Relaxed structures from a DFT study of Au on Bi's site in Bi2Se3 (R-3m)

They can include metastable forms and reference structures, such as a clean host or a free molecule. Learned potentials proposed many of the starting structures, and made any amorphous part.

A periodic cell (AuBi19Se30), relaxed in r2SCAN+rVV10:
50
Lattice="-10.3616 3.5894 0 -4.1447 -4.7858 -9.76 -6.217 -5.9823 9.76" pbc="T T T"
Bi -12.456 -2.371 -7.829
Bi -8.292 -2.384 -7.823
Se -10.377 -3.514 -6.255
Se -6.192 -3.52 -6.258
Se -12.391 0.073 -6.302
Se -14.514 -3.574 -6.247
Se -16.624 -4.806 -3.509
Se -12.427 -4.802 -3.514
Se -14.471 -1.218 -3.49
Se -6.236 -1.245 -3.453
Se -8.286 -4.752 -3.45
Se -10.276 -1.236 -3.408
Bi -14.534 -6.003 -1.986
Bi -6.205 -6.024 -1.952
Bi -18.698 -5.976 -1.896
Bi -10.378 -5.995 -1.945
Bi -12.451 -2.448 -1.917
Bi -8.289 -2.406 -1.879
Bi -4.129 -2.405 -1.931
Bi -10.305 1.216 -1.868
Se -14.49 -3.771 -0.168
Se -16.582 -7.178 -0.015
Se -12.449 -7.184 -0.028
Se -8.276 -7.166 -0.026
Se -10.347 -3.604 0.024
Se -4.167 -0.021 0.005
Se -8.331 0.006 0.059
Se -5.971 -3.716 0.201
Se -12.677 -0.15 0.206
Au -14.509 -1.194 1.664
Bi -10.356 -8.343 1.923
Bi -16.536 -4.758 1.859
Bi -12.473 -4.768 1.869
Bi -8.255 -4.749 1.946
Bi -10.377 -1.173 1.942
Bi -6.141 -1.196 2.08
Bi -2.158 -1.194 2.067
Se -5.875 -5.794 3.224
Se -12.778 -2.221 3.218
Se -14.509 -5.964 3.462
Se -10.367 -5.956 3.471
Se -8.313 -2.396 3.536
Se -4.141 -2.195 3.645
Se -10.442 -3.729 6.207
Se -8.252 -7.227 6.281
Se -14.571 -3.634 6.304
Se -6.25 -3.618 6.268
Bi -8.334 -4.804 7.808
Bi -12.424 -4.821 7.857
Se -6.239 -5.972 9.746

A periodic cell (AuBi19Se30, charge +2), relaxed in r2SCAN+rVV10:
50
Lattice="-10.3616 3.5894 0 -4.1447 -4.7858 -9.76 -6.217 -5.9823 9.76" pbc="T T T"
Bi -8.273 -2.461 -7.799
Bi -12.413 -2.325 -7.77
Se -12.369 0.088 -6.279
Se -14.47 -3.533 -6.207
Se -10.357 -3.532 -6.225
Se -6.158 -3.534 -6.24
Se -16.608 -4.806 -3.506
Se -12.427 -4.806 -3.507
Se -8.288 -4.761 -3.492
Se -14.452 -1.219 -3.515
Se -6.22 -1.224 -3.49
Se -10.284 -1.236 -3.425
Bi -14.526 -5.974 -1.979
Bi -10.368 -6.012 -1.962
Bi -6.22 -6.019 -1.966
Bi -12.487 -2.412 -1.977
Bi -8.265 -2.428 -1.952
Bi -18.685 -5.963 -1.893
Bi -4.115 -2.387 -1.948
Bi -10.333 1.213 -1.889
Se -14.488 -3.735 -0.162
Se -16.579 -7.175 0.021
Se -8.255 -7.155 -0.021
Se -12.433 -7.141 0.016
Se -4.143 -0.04 0.002
Se -10.266 -3.635 0.12
Se -6.049 -3.618 0.08
Se -12.617 -0.093 0.118
Se -8.412 -0.047 0.174
Au -14.534 -1.012 1.475
Bi -16.532 -4.867 1.785
Bi -12.581 -4.873 1.846
Bi -10.338 -8.359 1.917
Bi -8.442 -4.681 1.881
Bi -10.255 -1.027 1.932
Bi -6.082 -1.199 2.088
Bi -2.117 -1.182 2.071
Se -15.788 -2.23 3.285
Se -10.411 -5.936 3.433
Se -13.455 -2.306 3.394
Se -14.539 -6.044 3.459
Se -8.32 -2.356 3.496
Se -4.102 -2.209 3.645
Se -10.443 -3.721 6.221
Se -8.202 -7.187 6.258
Se -14.537 -3.653 6.35
Se -6.243 -3.618 6.26
Bi -12.36 -4.833 7.825
Bi -8.289 -4.823 7.821
Se -6.228 -5.973 9.749

A periodic cell (AuBi19Se30, charge +4), relaxed in r2SCAN+rVV10:
50
Lattice="-10.3616 3.5894 0 -4.1447 -4.7858 -9.76 -6.217 -5.9823 9.76" pbc="T T T"
Bi -12.346 -2.39 -7.861
Bi -8.283 -2.396 -7.912
Se -6.226 -3.71 -6.359
Se -12.308 0.093 -6.363
Se -10.371 -3.586 -6.337
Se -14.463 -3.51 -6.284
Se -10.385 -1.219 -3.712
Se -12.384 -4.833 -3.642
Se -16.617 -4.74 -3.553
Se -14.534 -1.157 -3.577
Se -8.238 -4.853 -3.475
Se -6.174 -1.23 -3.48
Bi -12.358 -2.44 -2.307
Bi -14.581 -6.01 -2.22
Bi -10.439 1.111 -2.104
Bi -4.185 -2.368 -1.964
Bi -18.634 -5.958 -1.933
Bi -10.34 -5.963 -1.858
Bi -6.199 -5.901 -1.948
Bi -8.282 -2.442 -1.904
Se -6.316 -3.502 -0.149
Se -8.313 0.032 -0.05
Se -8.275 -7.206 -0.03
Se -16.528 -7.116 -0.041
Se -10.357 -3.543 0.032
Se -4.163 0.017 -0.039
Se -12.434 -7.068 0.058
Se -14.223 -2.753 0.549
Se -13.006 -0.681 0.51
Bi -10.347 -8.387 1.785
Bi -6.196 -1.189 1.839
Bi -8.267 -4.78 1.863
Bi -16.475 -4.722 2.045
Bi -2.136 -1.267 2.013
Bi -12.306 -4.893 2.065
Bi -10.279 -1.281 2.178
Au -14.791 -1.017 2.28
Se -10.257 -6.094 3.469
Se -14.46 -6.032 3.522
Se -4.262 -2.465 3.55
Se -8.166 -2.414 3.494
Se -6.174 -5.84 3.575
Se -12.06 -2.595 4.053
Se -10.665 -3.431 5.797
Se -8.284 -7.115 6.183
Se -14.638 -3.704 6.279
Se -6.204 -3.574 6.333
Bi -8.167 -4.86 7.839
Bi -12.563 -4.85 7.905
Se -6.371 -5.984 9.603

A periodic cell (AuBi19Se30, charge -2), relaxed in r2SCAN+rVV10:
50
Lattice="-10.3616 3.5894 0 -4.1447 -4.7858 -9.76 -6.217 -5.9823 9.76" pbc="T T T"
Bi -12.443 -2.405 -7.886
Bi -8.288 -2.383 -7.878
Se -14.513 -3.588 -6.308
Se -10.356 -3.582 -6.335
Se -6.214 -3.575 -6.342
Se -12.433 0.001 -6.343
Se -16.578 -4.78 -3.51
Se -12.434 -4.782 -3.508
Se -8.286 -4.778 -3.478
Se -14.517 -1.205 -3.504
Se -10.383 -1.217 -3.486
Se -6.215 -1.231 -3.494
Bi -18.664 -6.012 -1.98
Bi -10.363 -5.976 -1.959
Bi -6.196 -5.978 -1.918
Bi -14.517 -5.915 -1.912
Bi -12.425 -2.377 -1.927
Bi -8.229 -2.422 -1.869
Bi -4.149 -2.415 -1.914
Bi -10.43 1.129 -1.894
Se -16.586 -7.194 -0.052
Se -14.524 -3.611 -0.066
Se -12.44 -7.188 -0.049
Se -8.291 -7.18 -0.04
Se -10.374 -3.594 -0.032
Se -6.218 -3.602 -0.032
Se -12.439 -0.016 -0.033
Se -8.276 0.007 -0.042
Se -4.143 0.007 -0.034
Bi -10.356 -8.363 1.872
Bi -8.22 -4.798 1.919
Bi -16.55 -4.735 1.9
Bi -12.452 -4.705 1.915
Bi -6.184 -1.25 1.91
Bi -10.423 -1.218 1.91
Bi -2.103 -1.235 1.889
Au -14.578 -1.118 3.132
Se -10.373 -5.969 3.418
Se -6.309 -6.054 3.51
Se -14.503 -5.961 3.464
Se -12.368 -2.407 3.476
Se -8.272 -2.39 3.454
Se -4.119 -2.23 3.516
Se -14.516 -3.598 6.238
Se -10.354 -3.627 6.244
Se -6.225 -3.594 6.238
Se -8.323 -7.223 6.268
Bi -12.453 -4.773 7.775
Bi -8.322 -4.788 7.781
Se -16.556 -2.39 9.715

A periodic cell (AuBi19Se30, charge -1, atomic moments summing to 0.7 μB), relaxed in r2SCAN+rVV10:
50
Lattice="-10.3616 3.5894 0 -4.1447 -4.7858 -9.76 -6.217 -5.9823 9.76" pbc="T T T"
Bi -12.456 -2.382 -7.839
Bi -8.294 -2.371 -7.836
Se -14.514 -3.581 -6.256
Se -10.369 -3.526 -6.269
Se -6.208 -3.532 -6.274
Se -12.414 0.052 -6.298
Se -16.619 -4.802 -3.503
Se -12.431 -4.792 -3.508
Se -8.287 -4.759 -3.455
Se -14.488 -1.211 -3.489
Se -6.226 -1.243 -3.456
Se -10.297 -1.23 -3.409
Bi -14.532 -5.974 -1.961
Bi -18.698 -5.994 -1.908
Bi -10.38 -5.99 -1.949
Bi -6.202 -6.007 -1.935
Bi -12.436 -2.416 -1.903
Bi -8.249 -2.419 -1.855
Bi -4.132 -2.409 -1.918
Bi -10.36 1.175 -1.844
Se -14.501 -3.736 -0.137
Se -16.585 -7.186 -0.024
Se -12.446 -7.189 -0.036
Se -8.287 -7.169 -0.023
Se -10.359 -3.598 0.003
Se -8.303 0.006 0.036
Se -4.158 -0.008 0.003
Se -6.033 -3.684 0.147
Se -12.607 -0.113 0.144
Au -14.5 -1.184 1.737
Bi -10.364 -8.344 1.92
Bi -8.233 -4.769 1.947
Bi -16.55 -4.732 1.893
Bi -12.455 -4.74 1.9
Bi -10.394 -1.198 1.941
Bi -6.149 -1.213 2.04
Bi -2.152 -1.211 2.029
Se -5.97 -5.847 3.273
Se -12.669 -2.27 3.277
Se -14.507 -5.952 3.471
Se -10.365 -5.959 3.473
Se -8.294 -2.401 3.524
Se -4.14 -2.232 3.596
Se -10.422 -3.698 6.217
Se -8.258 -7.229 6.28
Se -14.577 -3.634 6.306
Se -6.239 -3.613 6.258
Bi -12.443 -4.8 7.841
Bi -8.336 -4.795 7.797
Se -6.233 -5.968 9.751

A periodic cell (AuBi19Se30, charge +1, atomic moments summing to 0.7 μB), relaxed in r2SCAN+rVV10:
50
Lattice="-10.3616 3.5894 0 -4.1447 -4.7858 -9.76 -6.217 -5.9823 9.76" pbc="T T T"
Bi -12.412 -2.433 -7.812
Bi -8.297 -2.416 -7.817
Se -14.512 -3.599 -6.302
Se -10.333 -3.624 -6.26
Se -6.232 -3.637 -6.283
Se -12.472 -0.064 -6.218
Se -16.553 -4.777 -3.487
Se -8.289 -4.821 -3.489
Se -10.293 -1.26 -3.483
Se -14.508 -1.216 -3.462
Se -6.204 -1.192 -3.46
Se -12.434 -4.781 -3.448
Bi -8.296 -2.398 -1.962
Bi -4.105 -2.391 -1.966
Bi -10.303 1.231 -1.973
Bi -18.612 -5.967 -1.92
Bi -14.505 -5.98 -1.938
Bi -10.343 -5.983 -1.881
Bi -6.232 -5.991 -1.92
Bi -12.411 -2.391 -1.889
Se -12.281 0.108 -0.169
Se -12.431 -7.199 0.01
Se -8.286 -7.177 0.046
Se -16.578 -7.149 0.033
Se -10.338 -3.595 0.016
Se -8.297 -0.013 -0.036
Se -4.134 -0.01 0
Se -5.964 -3.706 0.164
Se -14.538 -3.306 0.199
Au -14.516 -1.183 1.616
Bi -12.509 -4.757 1.904
Bi -2.067 -1.251 1.852
Bi -10.41 -1.18 1.864
Bi -6.225 -1.239 1.903
Bi -10.394 -8.383 1.971
Bi -16.649 -4.762 2.108
Bi -8.319 -4.841 2.093
Se -4.176 -2.787 3.184
Se -12.8 -2.194 3.185
Se -14.499 -5.974 3.519
Se -10.457 -5.925 3.535
Se -8.335 -2.361 3.478
Se -6.516 -6.128 3.826
Se -8.243 -7.14 6.17
Se -14.367 -3.521 6.235
Se -6.193 -3.565 6.285
Se -10.362 -3.493 6.272
Bi -8.247 -4.747 7.82
Bi -12.427 -4.73 7.853
Se -6.22 -5.981 9.753

A periodic cell (AuBi19Se30, charge +3, atomic moments summing to 0.7 μB), relaxed in r2SCAN+rVV10:
50
Lattice="-10.3616 3.5894 0 -4.1447 -4.7858 -9.76 -6.217 -5.9823 9.76" pbc="T T T"
Bi -12.428 -2.457 -7.785
Bi -8.24 -2.461 -7.757
Se -6.202 -3.665 -6.263
Se -14.527 -3.631 -6.283
Se -10.323 -3.64 -6.261
Se -12.422 -0.028 -6.257
Se -16.529 -4.783 -3.495
Se -12.376 -4.763 -3.452
Se -8.281 -4.776 -3.464
Se -14.502 -1.223 -3.477
Se -10.305 -1.248 -3.51
Se -6.199 -1.185 -3.519
Bi -18.577 -6.019 -1.975
Bi -14.446 -5.97 -1.983
Bi -8.29 -2.357 -1.998
Bi -10.327 1.224 -1.975
Bi -6.237 -6.009 -1.901
Bi -4.171 -2.443 -1.911
Bi -12.433 -2.346 -1.941
Bi -10.317 -5.846 -1.789
Se -12.289 0.106 -0.187
Se -12.408 -7.202 -0.017
Se -8.281 -7.183 0.034
Se -10.254 -3.738 -0.013
Se -8.297 0.023 -0.036
Se -4.113 -0.005 -0.026
Se -16.586 -7.032 0.09
Se -6.014 -3.741 0.2
Se -14.525 -3.307 0.186
Au -14.527 -1.191 1.606
Bi -2.056 -1.234 1.83
Bi -16.622 -4.92 1.887
Bi -12.527 -4.799 1.904
Bi -6.243 -1.245 1.901
Bi -10.462 -1.111 1.865
Bi -10.358 -8.378 1.951
Bi -8.301 -4.772 2.229
Se -4.16 -2.771 3.144
Se -12.801 -2.205 3.153
Se -14.527 -6.003 3.483
Se -10.466 -5.932 3.541
Se -8.382 -2.291 3.471
Se -6.507 -5.575 4.422
Se -6.254 -3.853 5.984
Se -8.355 -7.199 6.25
Se -14.334 -3.551 6.204
Se -10.356 -3.52 6.269
Bi -12.437 -4.803 7.76
Bi -8.347 -4.831 7.896
Se -16.563 -2.398 9.736

A periodic cell (AuBi19Se30, charge +2), relaxed in r2SCAN+rVV10:
50
Lattice="-10.3616 3.5894 0 -4.1447 -4.7858 -9.76 -6.217 -5.9823 9.76" pbc="T T T"
Bi -12.426 -2.454 -7.817
Bi -8.291 -2.444 -7.814
Se -14.52 -3.597 -6.303
Se -10.334 -3.649 -6.254
Se -6.219 -3.649 -6.284
Se -12.491 -0.106 -6.214
Se -16.552 -4.792 -3.505
Se -8.289 -4.822 -3.49
Se -10.307 -1.262 -3.495
Se -12.423 -4.776 -3.435
Se -14.511 -1.246 -3.447
Se -6.219 -1.201 -3.43
Bi -8.332 -2.405 -1.967
Bi -10.217 1.23 -2.009
Bi -18.598 -5.954 -1.9
Bi -14.503 -5.964 -1.941
Bi -10.33 -5.963 -1.862
Bi -6.255 -6.038 -1.931
Bi -4.19 -2.473 -1.892
Bi -12.43 -2.387 -1.884
Se -12.266 0.137 -0.208
Se -8.322 0.002 -0.055
Se -10.351 -10.758 -0.002
Se -12.432 -7.226 0.004
Se -5.881 -3.643 0.039
Se -4.123 -0.012 -0.003
Se -8.268 -7.17 0.063
Se -16.568 -7.086 0.087
Se -10.295 -3.626 0.089
Se -14.552 -3.299 0.199
Au -14.521 -1.163 1.581
Bi -2.063 -1.252 1.838
Bi -10.403 -8.417 1.946
Bi -12.562 -4.744 1.896
Bi -10.439 -1.168 1.867
Bi -6.222 -1.212 1.91
Bi -16.677 -4.843 2.142
Bi -8.409 -4.84 2.16
Se -4.192 -2.784 3.17
Se -12.863 -2.19 3.177
Se -14.503 -6.005 3.529
Se -10.5 -5.911 3.538
Se -8.366 -2.336 3.473
Se -6.653 -6.221 4.121
Se -8.032 -7.014 5.91
Se -14.303 -3.518 6.246
Se -10.347 -3.483 6.279
Se -6.165 -3.517 6.294
Bi -8.212 -4.684 7.803
Bi -12.39 -4.753 7.863

A periodic cell (AuBi19Se30, charge +2), relaxed in r2SCAN+rVV10:
50
Lattice="-10.3616 3.5894 0 -4.1447 -4.7858 -9.76 -6.217 -5.9823 9.76" pbc="T T T"
Bi -8.299 -2.381 -7.833
Bi -12.451 -2.293 -7.796
Se -14.477 -3.572 -6.272
Se -10.394 -3.496 -6.26
Se -6.158 -3.499 -6.273
Se -12.391 0.059 -6.289
Se -8.306 -5.19 -3.905
Se -16.604 -4.904 -3.504
Se -12.458 -4.831 -3.529
Se -14.458 -1.255 -3.485
Se -6.235 -1.25 -3.457
Se -10.271 -1.23 -3.438
Bi -10.42 -6.1 -2.028
Bi -6.169 -6.118 -2.012
Bi -14.504 -6.049 -1.97
Bi -18.686 -5.994 -1.898
Bi -12.432 -2.477 -1.916
Bi -4.157 -2.453 -1.898
Bi -8.3 -2.264 -1.869
Bi -10.36 1.229 -1.915
Se -14.537 -3.741 -0.211
Se -8.281 -7.19 -0.053
Se -16.58 -7.203 -0.018
Se -12.407 -7.177 -0.048
Se -10.334 -3.631 -0.002
Se -8.256 -0.192 -0.018
Se -0.091 -0.068 0.049
Se -4.187 -0.042 0.035
Se -12.687 -0.144 0.231
Se -5.944 -3.74 0.251
Au -14.494 -1.206 1.685
Bi -10.33 -8.304 1.896
Bi -12.446 -4.765 1.869
Bi -16.513 -4.733 1.855
Bi -8.254 -4.749 1.916
Bi -10.426 -1.216 1.936
Bi -6.213 -1.161 2.113
Bi -2.071 -1.115 2.07
Se -5.877 -5.781 3.233
Se -12.776 -2.216 3.257
Se -14.497 -5.952 3.443
Se -10.387 -5.956 3.468
Se -8.344 -2.409 3.526
Se -4.153 -1.95 4.033
Se -10.409 -3.733 6.179
Se -8.267 -7.255 6.28
Se -14.584 -3.652 6.304
Se -6.304 -3.714 6.282
Bi -12.391 -4.798 7.816
Bi -8.388 -4.846 7.839

A periodic cell (AuBi19Se30, charge +1, atomic moments summing to 0.7 μB), relaxed in r2SCAN+rVV10 with forces of up to 0.11 eV/Å left:
50
Lattice="-10.3616 3.5894 0 -4.1447 -4.7858 -9.76 -6.217 -5.9823 9.76" pbc="T T T"
Bi -12.452 -2.468 -7.824
Bi -8.297 -2.453 -7.812
Se -6.23 -3.655 -6.28
Se -14.536 -3.621 -6.296
Se -10.347 -3.641 -6.26
Se -12.485 -0.107 -6.235
Se -16.564 -4.801 -3.493
Se -8.287 -4.829 -3.485
Se -10.319 -1.279 -3.471
Se -6.226 -1.201 -3.452
Se -12.435 -4.785 -3.437
Se -14.511 -1.263 -3.445
Bi -10.249 1.197 -2.004
Bi -18.618 -5.976 -1.899
Bi -10.342 -5.969 -1.869
Bi -6.251 -6.045 -1.92
Bi -14.513 -5.942 -1.902
Bi -4.221 -2.485 -1.889
Bi -12.429 -2.402 -1.863
Bi -8.3 -2.426 -1.935
Se -12.296 0.111 -0.182
Se -8.324 0.008 -0.075
Se -12.435 -7.245 -0.008
Se -5.919 -3.629 0.002
Se -4.128 -0.023 -0.004
Se -10.366 3.581 -0.004
Se -8.283 -7.18 0.062
Se -16.58 -7.112 0.079
Se -10.293 -3.638 0.072
Se -14.557 -3.372 0.187
Au -14.527 -1.193 1.66
Bi -10.404 -8.435 1.94
Bi -12.544 -4.738 1.909
Bi -2.112 -1.286 1.864
Bi -10.453 -1.204 1.893
Bi -6.214 -1.236 1.916
Bi -16.653 -4.85 2.093
Bi -8.374 -4.86 2.148
Se -4.212 -2.73 3.23
Se -12.744 -2.251 3.237
Se -14.505 -6.009 3.52
Se -10.466 -5.937 3.527
Se -8.354 -2.366 3.481
Se -6.615 -6.218 4.083
Se -8.011 -7.011 5.875
Se -14.331 -3.534 6.252
Se -10.353 -3.485 6.289
Se -6.177 -3.53 6.288
Bi -8.236 -4.695 7.779
Bi -12.4 -4.767 7.853

A periodic cell (AuBi19Se30, charge +1, atomic moments summing to 0.7 μB), relaxed in r2SCAN+rVV10:
50
Lattice="-10.3616 3.5894 0 -4.1447 -4.7858 -9.76 -6.217 -5.9823 9.76" pbc="T T T"
Bi -12.42 -2.401 -7.866
Bi -8.273 -2.421 -7.863
Se -14.483 -3.606 -6.3
Se -10.348 -3.573 -6.291
Se -6.184 -3.573 -6.295
Se -12.372 0.016 -6.336
Se -8.27 -4.881 -3.55
Se -16.6 -4.845 -3.54
Se -12.423 -4.834 -3.549
Se -14.459 -1.252 -3.521
Se -10.275 -1.281 -3.499
Se -6.211 -1.266 -3.514
Bi -6.187 -6.064 -1.991
Bi -14.514 -6.035 -2.019
Bi -10.371 -6.044 -1.976
Bi -12.434 -2.491 -1.956
Bi -8.291 -2.437 -2.003
Bi -4.119 -2.439 -1.974
Bi -18.68 -6.006 -1.94
Bi -10.309 1.176 -1.939
Se -14.466 -3.75 -0.173
Se -16.564 -7.204 -0.05
Se -8.269 -7.222 -0.065
Se -10.375 3.537 -0.054
Se -12.424 -7.206 -0.05
Se -10.315 -3.636 -0.029
Se -8.298 -0.089 -0.021
Se -4.158 -0.044 -0.026
Se -5.951 -3.748 0.176
Se -12.662 -0.16 0.174
Au -14.487 -1.22 1.643
Bi -16.51 -4.789 1.841
Bi -12.449 -4.798 1.835
Bi -10.331 -8.374 1.895
Bi -8.243 -4.787 1.907
Bi -10.374 -1.22 1.893
Bi -6.179 -1.217 1.991
Bi -2.083 -1.21 1.983
Se -5.866 -5.816 3.206
Se -12.752 -2.239 3.205
Se -14.48 -5.992 3.429
Se -10.341 -5.996 3.443
Se -8.305 -2.428 3.487
Se -4.126 -2.28 3.574
Se -8.239 -7.247 6.242
Se -10.421 -3.712 6.175
Se -6.245 -3.655 6.239
Se -14.565 -3.677 6.255
Bi -12.418 -4.846 7.814
Bi -8.327 -4.826 7.783

A periodic cell (AuBi19Se30, charge -1, atomic moments summing to 0.7 μB), relaxed in r2SCAN+rVV10 with forces of up to 0.10 eV/Å left:
50
Lattice="-10.3616 3.5894 0 -4.1447 -4.7858 -9.76 -6.217 -5.9823 9.76" pbc="T T T"
Se -4.182 -4.766 -9.741
Bi -12.475 -2.365 -7.805
Bi -8.316 -2.363 -7.806
Se -12.433 0.058 -6.266
Se -14.539 -3.57 -6.232
Se -10.388 -3.523 -6.239
Se -6.237 -3.53 -6.242
Se -16.64 -4.788 -3.468
Se -12.454 -4.782 -3.469
Se -14.512 -1.206 -3.454
Se -8.305 -4.764 -3.431
Se -10.325 -1.223 -3.381
Se -6.245 -1.232 -3.427
Bi -18.715 -5.981 -1.882
Bi -14.553 -5.953 -1.916
Bi -10.399 -5.976 -1.915
Bi -6.224 -5.992 -1.895
Bi -12.455 -2.401 -1.865
Bi -4.155 -2.398 -1.887
Bi -8.266 -2.413 -1.828
Bi -10.385 1.187 -1.827
Se -14.522 -3.707 -0.086
Se -16.609 -7.179 0.007
Se -12.464 -7.182 -0.002
Se -8.312 -7.164 0.014
Se -10.374 -3.591 0.036
Se -4.18 0.005 0.026
Se -8.325 0.015 0.054
Se -6.074 -3.661 0.163
Se -12.623 -0.097 0.174
Au -14.512 -1.086 1.848
Bi -16.56 -4.715 1.925
Bi -12.471 -4.724 1.936
Bi -10.383 -8.337 1.957
Bi -8.246 -4.76 1.976
Bi -10.414 -1.19 1.972
Bi -6.182 -1.194 2.045
Bi -2.163 -1.192 2.037
Se -5.988 -5.837 3.314
Se -12.664 -2.267 3.327
Se -10.381 -5.951 3.504
Se -14.523 -5.946 3.501
Se -8.309 -2.387 3.548
Se -4.164 -2.262 3.578
Se -8.287 -7.216 6.306
Se -10.437 -3.668 6.253
Se -14.597 -3.62 6.331
Se -6.259 -3.599 6.29
Bi -8.356 -4.778 7.827
Bi -12.463 -4.781 7.867

A periodic cell (AuBi19Se30, charge -2), relaxed in r2SCAN+rVV10:
50
Lattice="-10.3616 3.5894 0 -4.1447 -4.7858 -9.76 -6.217 -5.9823 9.76" pbc="T T T"
Bi -12.453 -2.429 -7.904
Bi -8.286 -2.397 -7.893
Se -10.367 -3.593 -6.352
Se -6.211 -3.595 -6.36
Se -12.437 -0.016 -6.368
Se -14.52 -3.596 -6.325
Se -16.581 -4.788 -3.527
Se -12.433 -4.795 -3.525
Se -8.296 -4.785 -3.472
Se -6.224 -1.26 -3.506
Se -14.513 -1.223 -3.517
Se -10.377 -1.236 -3.489
Bi -18.668 -6.026 -2.005
Bi -10.375 -5.99 -1.961
Bi -6.197 -5.987 -1.928
Bi -14.517 -5.934 -1.936
Bi -12.428 -2.396 -1.942
Bi -8.227 -2.438 -1.857
Bi -4.167 -2.441 -1.912
Bi -10.427 1.116 -1.906
Se -16.585 -7.221 -0.076
Se -12.452 -7.201 -0.061
Se -8.296 -7.191 -0.055
Se -14.531 -3.635 -0.085
Se -10.377 -3.617 -0.029
Se -6.223 -3.623 -0.03
Se -12.436 -0.03 -0.049
Se -8.276 -0.012 -0.04
Se -4.156 -0.014 -0.046
Bi -2.08 -1.235 1.842
Bi -10.362 -8.367 1.858
Bi -16.557 -4.784 1.852
Bi -8.234 -4.816 1.933
Bi -12.475 -4.688 1.919
Bi -6.202 -1.267 1.916
Bi -10.465 -1.247 1.926
Au -4.556 -4.535 3.145
Se -14.521 -5.982 3.449
Se -10.384 -5.981 3.414
Se -12.503 -2.355 3.391
Se -6.367 -6.153 3.539
Se -8.288 -2.411 3.465
Se -4.084 -2.158 3.535
Se -14.514 -3.613 6.215
Se -10.37 -3.645 6.219
Se -6.234 -3.604 6.229
Se -8.337 -7.246 6.277
Bi -12.464 -4.799 7.753
Bi -8.335 -4.794 7.769
Se -16.556 -2.395 9.693

A periodic cell (AuBi19Se30, charge -2), relaxed in r2SCAN+rVV10:
50
Lattice="-10.3616 3.5894 0 -4.1447 -4.7858 -9.76 -6.217 -5.9823 9.76" pbc="T T T"
Bi -12.425 -2.4 -7.88
Bi -8.287 -2.379 -7.848
Se -14.493 -3.589 -6.308
Se -10.339 -3.583 -6.318
Se -6.225 -3.573 -6.322
Se -12.437 0 -6.343
Se -16.583 -4.777 -3.504
Se -12.442 -4.78 -3.518
Se -8.292 -4.789 -3.509
Se -14.531 -1.18 -3.513
Se -10.396 -1.195 -3.498
Se -6.204 -1.201 -3.494
Bi -18.671 -6.011 -1.964
Bi -10.368 -5.965 -1.98
Bi -12.441 -2.363 -1.953
Bi -6.204 -5.975 -1.927
Bi -14.519 -5.897 -1.9
Bi -8.234 -2.419 -1.903
Bi -4.155 -2.4 -1.904
Bi -10.418 1.13 -1.873
Se -14.527 -3.592 -0.082
Se -10.395 -3.579 -0.056
Se -6.241 -3.596 -0.05
Se -8.262 0.006 -0.051
Se -16.581 -7.157 -0.028
Se -12.433 -7.153 -0.027
Se -8.293 -7.179 -0.038
Se -12.438 -0.02 -0.04
Se -4.135 0.008 -0.008
Bi -8.267 -4.752 1.838
Bi -10.356 -1.161 1.839
Bi -10.378 -8.382 1.87
Bi -16.566 -4.717 1.923
Bi -12.441 -4.703 1.941
Bi -6.118 -1.289 1.948
Bi -2.155 -1.283 1.943
Au -14.488 -1.94 3.131
Se -10.365 -5.974 3.396
Se -4.129 -2.454 3.415
Se -8.281 -2.378 3.427
Se -14.503 -5.953 3.477
Se -6.464 -6.029 3.555
Se -12.148 -2.433 3.567
Se -6.233 -3.599 6.245
Se -8.329 -7.207 6.298
Se -14.496 -3.599 6.255
Se -10.325 -3.63 6.279
Bi -12.432 -4.761 7.791
Bi -8.305 -4.785 7.822
Se -16.548 -2.404 9.73

A periodic cell (AuBi19Se30, charge +4), relaxed in r2SCAN+rVV10 with forces of up to 0.10 eV/Å left:
50
Lattice="-10.3616 3.5894 0 -4.1447 -4.7858 -9.76 -6.217 -5.9823 9.76" pbc="T T T"
Bi -12.415 -2.459 -7.784
Bi -8.245 -2.469 -7.728
Se -6.181 -3.666 -6.254
Se -14.512 -3.621 -6.281
Se -12.415 -0.041 -6.269
Se -10.312 -3.652 -6.242
Se -16.532 -4.802 -3.546
Se -8.289 -4.792 -3.489
Se -12.367 -4.745 -3.455
Se -14.494 -1.204 -3.479
Se -10.309 -1.231 -3.531
Se -6.188 -1.207 -3.502
Bi -18.554 -6.031 -1.977
Bi -6.254 -6.046 -1.959
Bi -14.456 -5.945 -2.006
Bi -8.31 -2.363 -2.026
Bi -12.448 -2.319 -1.963
Bi -10.236 1.212 -1.969
Bi -10.324 -5.857 -1.808
Bi -4.248 -2.48 -1.826
Se -12.271 0.133 -0.209
Se -20.692 -7.179 -0.009
Se -12.389 -7.201 -0.037
Se -8.265 -7.182 0.006
Se -10.196 -3.762 0.042
Se -8.288 0.006 -0.05
Se -4.098 -0.007 -0.036
Se -16.553 -7.046 0.097
Se -5.95 -3.688 0.086
Se -14.529 -3.289 0.165
Au -14.526 -1.175 1.574
Bi -2.044 -1.241 1.843
Bi -10.358 -8.421 1.948
Bi -16.63 -4.925 1.863
Bi -12.585 -4.772 1.905
Bi -6.253 -1.239 1.934
Bi -10.459 -1.097 1.858
Bi -8.431 -4.814 2.145
Se -4.17 -2.779 3.144
Se -12.84 -2.205 3.139
Se -8.385 -2.33 3.439
Se -14.529 -6.004 3.489
Se -10.504 -5.923 3.517
Se -6.773 -5.716 4.743
Se -8.199 -7.076 6.137
Se -6.232 -3.825 6.063
Se -14.301 -3.557 6.186
Se -10.321 -3.506 6.285
Bi -12.408 -4.8 7.752
Bi -8.359 -4.738 8.032
